Computed values

At the GLLB-SC level, trigonal HfZrS₂Se₂ [P3m1] (biaxially strained by +2.4% in the (0001) plane, cell otherwise fixed) shows a computed Eg of 1.48 eV. According to r2SCAN, TaWAl6 [P4/mmm] has a DOS within ~0.2 eV of EF of 0.536 states/eV per atom. According to PET-OMat-S (machine-learned potential), tetragonal ordered CdSe₀.₅Te₀.₅ [P4̄m2] has a heat of formation of -0.53 eV/atom. According to LDA, filled skutterudite LaFe₄P₁₂ (biaxially strained by +2.25% in the (001) plane, cell otherwise fixed) has an E(ε) − E(0) of 18.11 meV/atom and a direction-averaged in-plane stress σip (positive for tension) of 8.956 GPa. According to PBEsol, rhombohedral HfNb₄C₂N₃ [R3m] (ε_biax = +1.6% in the (0001) plane) has a DOS within ~0.2 eV of EF of 0.375 states/eV per atom, an E(ε) − E(0) of 8.457 meV/atom and a direction-averaged in-plane stress σip (positive for tension) of 7.706 GPa. According to PBEsol, hexagonal MgLi₃ [P6₃/mmc] (remark: doubtful) has a density of states at the Fermi level of 0.395 states/eV per atom. At the SevenNet-l3i5 (machine-learned potential) level, Ga3AlN3As [P3m1] (remark: doubtful: it relaxed to a cell whose proportions differ from the given one's by over 8%) shows a heat of formation of -0.46 eV/atom. At the PBE level, monoclinic HfTaGe₂Si₂ [C2] shows a DOS within ~0.2 eV of EF of 0.284 states/eV per atom. At the rev-vdW-DF2 level, trigonal Ge₂InGaTe₅ [P3m1] (ε_biax = +1.5% in the (0001) plane) shows a relative change in the (0001) interplanar spacing of -1.825 %. At the PBE0 level, hexagonal LuH₂Cl [P6/mmm] shows a computed Eg of 1.64 eV. At the PET-MAD-S 1.6 (machine-learned potential) level, orthorhombic In₇GaP₄As₄ [Pmm2] shows a minimum optical phonon frequency ω_min at the Γ point (imaginary modes negative) of 54.15 cm^-1. According to PBE+D3(BJ), orthorhombic BiSbSeTe₂ [Imm2] (remark: doubtful: it includes the strain energy of another functional's geometry) has a heat of formation of -0.09 eV/atom. At the PBE+U level, cubic Mn₂AgO₄ [Fd3̄m] shows an a-axis lattice constant of 8.800 Å. Experimentally, it has a = 8.65 Å. According to rigid-ion Morse (force field), tetragonal ordered Sn₀.₅Si₀.₅O₂ [I4₁md] (remark: without LO-TO splitting) has a top zone-centre optical mode of 994 cm^-1. According to PW91, tetragonal BaTiO₃ [P4mm] has a volume of 13.2 Å³ per atom. As measured, it has a volume of 12.86 Å³/atom (diffraction). At the rSCAN level, C40 CrSi2 [P6222] (at 1.5 GPa) shows a computed minimum direct band gap of 0.765 eV. When CrSi2 (P6222) at ambient pressure is measured, the smallest direct gap is 0.67 eV (optical absorption). According to r2SCAN, Sc2TaNbO8 [P2] (+2.25% shear strain between [010] and [100]) has a computed Eg of 4.17 eV. According to PBE+SOC, tetragonal SrScB₄C₄ [P4/m] has a DOS within ~0.2 eV of EF of 0.119 states/eV per atom. According to LAK, a two-dimensional (2D) nanosheet of In₅SbSe₉ (in the unit cell of Bi₅SbSe₉) has a computed Eg of 1.00 eV. At the PBEsol level, Sc3InAlN5 [I4mm] (+3% biaxial strain in the (110) plane) shows a relative change in the (110) interplanar spacing of -1.781 %. According to PBEsol, tetragonal Cu₆TaNbS₈ [P4̄2m] has a heat of formation of -0.63 eV/atom. According to PBEsol, monoclinic SnSi₂O₆ [C2] (biaxially strained by +1.6% in the (001) plane, cell otherwise fixed) has a computed Eg of 3.30 eV. At the HSEsol level, AgCrS2 [R3m] (-1% biaxial strain in the (0001) plane) shows a computed Eg of 1.82 eV. According to PET-OMat-S (machine-learned potential), Ni4MgGe [P-6m2] has a shear modulus (VRH average) of 38.45 GPa, a Young's modulus (Voigt–Reuss–Hill average) of 106.3 GPa, an elastic stiffness coefficient c11 of 239.9 GPa, an elastic stiffness coefficient c12 of 146.6 GPa, an elastic stiffness coefficient c13 of 69.27 GPa and an elastic stiffness coefficient c33 of 297.5 GPa.